NiYb in Pnma by BEEF-vdW (remark: doubtful: it includes the strain energy of another functional's geometry) => formation energy per atom -0.3 eV/atom [lab value: formation enthalpy = -56 kJ/mol (direct reaction calorimetry)]
EuZnCuGa<sub>2</sub> in I2<sub>1</sub>2<sub>1</sub>2<sub>1</sub> by PET-OMat-S (machine-learned potential) => formation energy per atom -0.4 eV/atom
BaGa<sub>2</sub>Ge<sub>2</sub> in P-3m1 by MACE-MPA-0 (machine-learned potential) => formation energy per atom -0.3 eV/atom
Ba<sub>3</sub>Al<sub>2</sub>Ge<sub>4</sub> in C2/m by GGA-PBEsol => formation energy per atom -0.5 eV/atom